First-principles data

Calculations on Rb2Ag2SnSe4 (space group C222) with r2SCAN meta-GGA yield an onset of strong absorption (10 per μm) of 2.888 eV, a reflectance at 589 nm of 19.74 %, a refractive index at 589 nm of 2.559, an extinction coefficient at 589 nm of 0.292, a refractive index at 193 nm of 2.059 and an extinction coefficient at 193 nm of 1.544. With DFT (PBEsol), we obtain for Mg3CrO6 (space group R3) an onset of strong absorption (10 per μm) of 1.072 eV, a refractive index at 589 nm of 2.772 and a refractive index at 193 nm of 1.273. Calculations on Ag4SiCS6 (space group No. 6) with r2SCAN meta-GGA yield an onset of strong absorption (10 per μm) of 2.326 eV, a reflectance at 589 nm of 26.95 %, a refractive index at 589 nm of 3.145, an extinction coefficient at 589 nm of 0.205, a refractive index at 193 nm of 1.762 and an extinction coefficient at 193 nm of 1.498. Calculations on Cd5S4Se (space group I4/m) (-2% uniaxial strain along [001]) with r2SCAN meta-GGA yield an onset of strong absorption (10 per μm) of 2.801 eV, a reflectance at 589 nm of 27.67 %, a refractive index at 589 nm of 3.220, an extinction coefficient at 589 nm of 0.017, a refractive index at 193 nm of 1.560 and an extinction coefficient at 193 nm of 1.882. With optPBE-vdW, we obtain for bismuth(III) telluride (space group No. 11) an onset of strong absorption (10 per μm) of 1.210 eV, a reflectance at 589 nm of 62.94 %, a refractive index at 589 nm of 5.808, an extinction coefficient at 589 nm of 4.043, a refractive index at 193 nm of 1.527 and an extinction coefficient at 193 nm of 1.103. When Bi2Te3 (R-3m) is measured, the refractive index is 9.2 (single crystal, at 11000 nm, 118 K, infrared). Calculations on Zn3Al2S5Se (space group R3) with r2SCAN meta-GGA yield an onset of strong absorption (10 per μm) of 4.097 eV, a reflectance at 589 nm of 17.40 %, a refractive index at 589 nm of 2.431, an extinction coefficient at 589 nm of 0.000, a refractive index at 193 nm of 2.565 and an extinction coefficient at 193 nm of 1.741. Calculations on HCl3 (space group No. 11) with r2SCAN+D3(BJ) yield an onset of strong absorption (10 per μm) of 3.664 eV, a reflectance at 589 nm of 7.873 %, a refractive index at 589 nm of 1.780, an extinction coefficient at 589 nm of 0.000, a refractive index at 193 nm of 1.935 and an extinction coefficient at 193 nm of 0.070. Calculations on C6H12N2S4 (space group No. 2) with r2SCAN+D3(BJ) yield an onset of strong absorption (10 per μm) of 1.372 eV, a reflectance at 589 nm of 14.58 %, a refractive index at 589 nm of 1.997, an extinction coefficient at 589 nm of 0.608, a refractive index at 193 nm of 1.984 and an extinction coefficient at 193 nm of 0.580. With r2SCAN meta-GGA, we obtain for Ta2VO6 (space group No. 136) ((001) in-plane biaxial strain of +1%) (remark: not the ground state) an onset of strong absorption (10 per μm) of 1.180 eV, a reflectance at 589 nm of 14.60 %, a refractive index at 589 nm of 1.839, an extinction coefficient at 589 nm of 0.744, a refractive index at 193 nm of 2.188 and an extinction coefficient at 193 nm of 1.245. With GW (G₀W₀@HSE06), we obtain for lanthanum disilicate (space group No. 12) (under 10 GPa pressure) an onset of strong absorption (10 per μm) of 8.117 eV, a reflectance at 589 nm of 7.316 %, a refractive index at 589 nm of 1.742, an extinction coefficient at 589 nm of 0.000, a refractive index at 193 nm of 1.935 and an extinction coefficient at 193 nm of 0.000. When La2Si2O7 (phase not stated) at ambient pressure is measured, the refractive index is 1.762 (at 589 nm, greatest principal value). With DFT (PBEsol), we obtain for lead zinc tungstate (space group No. 87) an onset of strong absorption (10 per μm) of 2.876 eV, a reflectance at 589 nm of 26.24 %, a refractive index at 589 nm of 3.100, an extinction coefficient at 589 nm of 0.000, a refractive index at 193 nm of 2.183 and an extinction coefficient at 193 nm of 1.759. With DFT (PBEsol), we obtain for NaSeO4 (space group No. 2) an onset of strong absorption (10 per μm) of 4.295 eV, a reflectance at 589 nm of 8.895 %, a refractive index at 589 nm of 1.850, an extinction coefficient at 589 nm of 0.000, a refractive index at 193 nm of 1.869 and an extinction coefficient at 193 nm of 0.397. Calculations on Be2Si2BiAs3 (space group No. 5) with TPSS yield an onset of strong absorption (10 per μm) of 1.952 eV, a reflectance at 589 nm of 42.98 %, a refractive index at 589 nm of 4.676, an extinction coefficient at 589 nm of 0.765, a refractive index at 193 nm of 1.271 and an extinction coefficient at 193 nm of 2.642. Calculations on orthorhombic zinc silicon nitride (shear strain of +5.4% between the [100] and [010] directions) with DD-RSH-CAM yield an onset of strong absorption (10 per μm) of 6.678 eV, a reflectance at 589 nm of 11.97 %, a refractive index at 589 nm of 2.058, an extinction coefficient at 589 nm of 0.000, a refractive index at 193 nm of 2.535 and an extinction coefficient at 193 nm of 0.125. As measured, ZnSiN2 (Pna21) has a refractive index of 2.205 (film, at 676.4 nm, along c, TE max guided mode, assumed to be n_z). With r2SCAN+D3(BJ), we obtain for Ni2In-type barium fluoride an onset of strong absorption (10 per μm) of 7.718 eV, a reflectance at 589 nm of 5.831 %, a refractive index at 589 nm of 1.637, an extinction coefficient at 589 nm of 0.000, a refractive index at 193 nm of 1.818 and an extinction coefficient at 193 nm of 0.000. As measured, BaF2 (Fm-3m) has a refractive index of 1.46 (infrared optical material). With mBJ, we obtain for ScSiIO6 (space group No. 149) an onset of strong absorption (10 per μm) of 2.453 eV, a reflectance at 589 nm of 25.39 %, a refractive index at 589 nm of 3.031, an extinction coefficient at 589 nm of 0.020, a refractive index at 193 nm of 2.244 and an extinction coefficient at 193 nm of 1.432. With TM, we obtain for Cd3HgS4 (space group No. 160) an onset of strong absorption (10 per μm) of 2.406 eV, a reflectance at 589 nm of 21.82 %, a refractive index at 589 nm of 2.707, an extinction coefficient at 589 nm of 0.329, a refractive index at 193 nm of 2.084 and an extinction coefficient at 193 nm of 1.611. With HSE06 hybrid DFT, we obtain for Li7TaO6 (space group No. 146) (shear strain of +0.75% between the [0001] and [11-20] directions) an onset of strong absorption (10 per μm) of 6.438 eV, a reflectance at 589 nm of 7.822 %, a refractive index at 589 nm of 1.776, an extinction coefficient at 589 nm of 0.000, a refractive index at 193 nm of 2.592 and an extinction coefficient at 193 nm of 0.121. With rev-vdW-DF2, we obtain for antimonyl chloride (space group No. 129) an onset of strong absorption (10 per μm) of 3.304 eV, a reflectance at 589 nm of 24.11 %, a refractive index at 589 nm of 2.930, an extinction coefficient at 589 nm of 0.000, a refractive index at 193 nm of 1.509 and an extinction coefficient at 193 nm of 2.218. With HLE16, we obtain for InAl2As3 (space group No. 8) (Imm2 ordering) an onset of strong absorption (10 per μm) of 2.503 eV, a reflectance at 589 nm of 29.62 %, a refractive index at 589 nm of 3.372, an extinction coefficient at 589 nm of 0.229, a refractive index at 193 nm of 1.376 and an extinction coefficient at 193 nm of 2.563. With TASK, we obtain for SrCa2WN4 (space group No. 31) an onset of strong absorption (10 per μm) of 4.420 eV, a reflectance at 589 nm of 13.80 %, a refractive index at 589 nm of 2.182, an extinction coefficient at 589 nm of 0.000, a refractive index at 193 nm of 2.066 and an extinction coefficient at 193 nm of 0.957. With DFT (PBEsol), we obtain for calcium tungsten oxide (space group No. 88) (shear strain of +4.5% between the [110] and [001] directions) an onset of strong absorption (10 per μm) of 4.415 eV, a reflectance at 589 nm of 15.11 %, a refractive index at 589 nm of 2.272, an extinction coefficient at 589 nm of 0.000, a refractive index at 193 nm of 2.247 and an extinction coefficient at 193 nm of 0.922. In the lab, unstrained CaWO4 (tetragonal, I41/a) shows a refractive index of 1.92 (anisotropic). With r2SCAN meta-GGA, we obtain for silicon carbide (space group No. 156) (uniaxially strained by +2% along [1-100]) an onset of strong absorption (10 per μm) of 5.078 eV, a reflectance at 589 nm of 20.49 %, a refractive index at 589 nm of 2.654, an extinction coefficient at 589 nm of 0.000, a refractive index at 193 nm of 3.987 and an extinction coefficient at 193 nm of 1.243. Experiment gives unstrained SiC (trigonal) a refractive index of 2.654 (293 K). With HSE06 hybrid DFT, we obtain for Cd4Hf3SnO12 (space group No. 2) (uniaxially strained by -3% along [001]) an onset of strong absorption (10 per μm) of 5.073 eV, a reflectance at 589 nm of 11.91 %, a refractive index at 589 nm of 2.054, an extinction coefficient at 589 nm of 0.000, a refractive index at 193 nm of 2.563 and an extinction coefficient at 193 nm of 0.427.